Calculated properties

crystal, space group, case, theory, remark, result, observed
Al4PAsSb2, P3m1, -, LDA, -, calculated width of the largest electronic gap close to EF 0.326 eV; calculated HOMO-LUMO energy gap ΔEHL 0.326 eV, -
BaScAsO₅, C2/c, "neutral arsenic vacancy defect (Vac_As), 32-atom supercell", r2SCAN, -, calculated width of the largest electronic gap close to EF 3.345 eV; calculated HOMO-LUMO energy gap ΔEHL 0.381 eV, -
MgVO₂, I4₁/amd, "magnesium-site strontium (Sr_Mg), site fraction 1/8", r2SCAN, -, calculated width of the largest electronic gap close to EF 0.872 eV; calculated HOMO-LUMO energy gap ΔEHL 0.872 eV, -
Cd₃Hg₃S₅Se, P1, "neutral cadmium vacancy defect (Vac_Cd) (site 3 of 3), 36-atom supercell", r²SCAN+D3(BJ)-ATM, -, calculated width of the largest electronic gap close to EF 0.692 eV; calculated HOMO-LUMO energy gap ΔEHL 0.000 eV, -
Si7Ge2Sn5, Cm, -, HSE06, -, calculated width of the largest electronic gap close to EF 0.346 eV; calculated HOMO-LUMO energy gap ΔEHL 0.346 eV, -
MgZnSeTe, R3m, "selenium-site antimony (Sb_Se), site fraction 1/7", HSE06, -, calculated width of the largest electronic gap close to EF 1.534 eV; calculated HOMO-LUMO energy gap ΔEHL 0.781 eV; total spin moment per cell 1 μB; highest spin magnetic moment among all atomic sites 0.387 μB, -
NbCoTe2, P3m1, "neutral Te vacancy (4-fold site), 36-atom cell", HSE06, -, calculated width of the largest electronic gap close to EF 0.857 eV; calculated HOMO-LUMO energy gap ΔEHL 0.857 eV, -
fergusonite YNbO4, C2/c, "Re substituting for Y, 1 in 8", DD-RSH-CAM, doubtful, calculated width of the largest electronic gap close to EF 2.576 eV, undoped YNbO4 (C2/c): optical gap = 4.3 eV (luminescence excitation spectrum)
NaBH₃, P1̄, -, PBEsol+D3(BJ), -, calculated width of the largest electronic gap close to EF 4.621 eV; calculated HOMO-LUMO energy gap ΔEHL 4.621 eV, -
beta-YDS, C2/m, "silicon-site platinum (Pt_Si), site fraction 1/6", HSE06, -, calculated width of the largest electronic gap close to EF 2.669 eV; calculated HOMO-LUMO energy gap ΔEHL 2.669 eV, -
silicon dioxide, C2/c, "silicon-site niobium (Nb_Si) (site 1 of 2), site fraction 1/18", r²SCAN+rVV10, -, calculated width of the largest electronic gap close to EF 3.813 eV; calculated HOMO-LUMO energy gap ΔEHL 1.706 eV, "undoped SiO2 (quartz, P3121): band gap = 9.3 eV (single crystal, 298 K, indirect)"
MgCd₂ZnTe₄, R3m, -, vdW-DF2, -, calculated width of the largest electronic gap close to EF 0.391 eV; calculated HOMO-LUMO energy gap ΔEHL 0.391 eV, -
huntite-type LaFe₃B₄O₁₂, -, -, HSE06, not the ground state, calculated width of the largest electronic gap close to EF 3.558 eV; calculated HOMO-LUMO energy gap ΔEHL 3.558 eV; highest spin magnetic moment among all atomic sites 4.209 μB, -
KFeMo2O8, P-3m1, "neutral K interstitial, 36-atom cell", HSE12s, -, calculated width of the largest electronic gap close to EF 3.938 eV; calculated HOMO-LUMO energy gap ΔEHL 0.000 eV; total spin moment per cell 14 μB; highest spin magnetic moment among all atomic sites 4.149 μB, -
K5AuI4, I4/mmm, -, HSE06, -, calculated width of the largest electronic gap close to EF 3.512 eV; calculated HOMO-LUMO energy gap ΔEHL 3.512 eV, -
CdHg4As2I4, P21, "neutral Hg vacancy (site 4 of 4), 44-atom cell", HSE06, -, calculated width of the largest electronic gap close to EF 1.357 eV; calculated HOMO-LUMO energy gap ΔEHL 0.253 eV, -
pyrite-type GeN₂, -, "nitrogen-site arsenic (As_N), site fraction 1/16", PBEsol, -, calculated width of the largest electronic gap close to EF 1.180 eV; calculated HOMO-LUMO energy gap ΔEHL 1.180 eV, -
InSb, P3m1, "Er substituting for In, 1 in 18", HSE06, -, calculated width of the largest electronic gap close to EF 0.481 eV; calculated HOMO-LUMO energy gap ΔEHL 0.481 eV; total spin moment per cell 3 μB; highest spin magnetic moment among all atomic sites 3.023 μB, undoped InSb (F-43m): band gap = 0.16 eV
AgHg2BS4, Pmn21, "Se substituting for S (site 3 of 3), 1 in 16", B3PW91, -, calculated width of the largest electronic gap close to EF 1.889 eV; calculated HOMO-LUMO energy gap ΔEHL 1.889 eV, -
fergusonite gadolinium orthotantalate, C2/c, "gadolinium-site tungsten (W_Gd), site fraction 1/4", r²SCANh, -, calculated width of the largest electronic gap close to EF 3.181 eV; calculated HOMO-LUMO energy gap ΔEHL 1.704 eV; total spin moment per cell 24 μB; highest spin magnetic moment among all atomic sites 6.941 μB, -
Mg₂Zn₄SeTe₅, P3m1, "neutral zinc on the tellurium site (Zn_Te) (site 5 of 5), 36-atom supercell", HSE06, -, calculated width of the largest electronic gap close to EF 0.804 eV; calculated HOMO-LUMO energy gap ΔEHL 0.000 eV; highest spin magnetic moment among all atomic sites 0.206 μB, -
lead zirconate titanate 50/50, Cm, "zirconium-site yttrium (Y_Zr), site fraction 1/4", r2SCAN, -, calculated width of the largest electronic gap close to EF 3.290 eV; calculated HOMO-LUMO energy gap ΔEHL 0.000 eV, -
ScIn₂AlN₄, R3m, "aluminum-site zinc (Zn_Al), site fraction 1/4", DD-r²SCANH, -, calculated width of the largest electronic gap close to EF 2.108 eV; calculated HOMO-LUMO energy gap ΔEHL 0.000 eV; total spin moment per cell 1 μB; highest spin magnetic moment among all atomic sites 0.206 μB, -
LiLuC2O6, R-3, -, MVS, -, calculated width of the largest electronic gap close to EF 5.577 eV; calculated HOMO-LUMO energy gap ΔEHL 5.577 eV, -